compound & space group & theory & B0 [GPa] & observed \\
\hline
LaAuZn2Sn & I4mm & PET-MAD-S 1.6 (machine-learned potential) & 81 & - \\
monoclinic Co2 Mn1 Ta2 V1 & C2/m & PBEsol & 249 & - \\
orthorhombic Ge2 N2 O1 & Cmc21 & PBEsol & 79 & - \\
orthorhombic At2 H4 Li5 Na1 & C222 & PBEsol & 26 & - \\
rhombohedral Bi2 Lu1 Na1 O6 & R3 & PBEsol & 102 & - \\
tetragonal B2 C1 Se1 & I-42d & PBEsol & 199 & - \\
orthorhombic Au1 Bi1 K2 & Cmcm & LDA & 21 & - \\
trigonal As4 Ba3 Cu2 Mg2 & P-3m1 & PET-OMat-S (machine-learned potential) & 49 & - \\
Cs3RbSe2 & P-4m2 & optPBE-vdW & 13 & - \\
hexagonal Al3 Lu1 Pt2 & P6/mmm & PBEsol & 144 & - \\
orthorhombic nickel diphosphide & Pnnm & PET-OMAD-S (machine-learned potential) & 138 & - \\
trigonal C4 Si1 Ti2 V1 & P3m1 & MACE-MPA-0 (machine-learned potential) & 153 & - \\
tetragonal Ag3 Al1 Ti4 & I4/mmm & PET-OMAD-S (machine-learned potential) & 119 & - \\
Nb2Ni3RhAl6 & I4mm & PET-OMat-S (machine-learned potential) & 158 & - \\
tetragonal calcium chromate & I41/amd & PBEsol & 78 & bulk modulus 103.7 GPa (powder, energy-dispersive X-ray diffraction in a diamond anvil cell) \\
rhombohedral Al2 As2 Ca1 & R-3m & PBEsol & 62 & - \\
hexagonal C1 Si1 Ta2 & P63/mmc & SevenNet-0 (machine-learned potential) & 230 & - \\
tetragonal Al2 As1 Sb1 & P4/mmm & PET-OMat-S (machine-learned potential) & 60 & - \\
hexagonal Ga5 Ir1 Ta3 & P-62m & PET-OMat-S (machine-learned potential) & 156 & - \\
cubic Cu4 Ru1 Ta1 & F-43m & MACE-MPA-0 (machine-learned potential) & 204 & - \\
In2LuAlSe4S2 & P1 & MACE-MPA-0+D3(BJ) (machine-learned potential) & 66 & - \\
WRu5Al4 & P4/mmm & PBEsol & 235 & - \\
rhombohedral Bi1 Sb1 Sn1 Zn1 & R3m & PBEsol & 42 & - \\
rhombohedral Nb2 Os3 Sn2 & R3m & MACE-MPA-0 (machine-learned potential) & 221 & - \\
cubic Hg1 Li1 Pt1 Ta1 & F-43m & PBEsol & 172 & - \\
tetragonal Pd1 Ru1 Si2 Zr1 & I-4m2 & PBEsol & 196 & - \\
ScAl2B6 & P6/mmm & PBEsol & 198 & - \\
orthorhombic Ag1 Na1 O1 & Cmme & MACE-MPA-0 (machine-learned potential) & 44 & - \\
monoclinic Al2 Ga2 S1 Te5 & Cm & HSE06+D3(BJ) & 39 & - \\
rhombohedral Au2 Ir2 Ni1 & R-3m & PET-OMat-S (machine-learned potential) & 207 & - \\
tetragonal Al1 N1 Sc2 V1 & P4/mmm & MACE-MPA-0 (machine-learned potential) & 120 & - \\
rhombohedral Ag3 Mg2 Sc2 & R-3m & PBEsol & 66 & - \\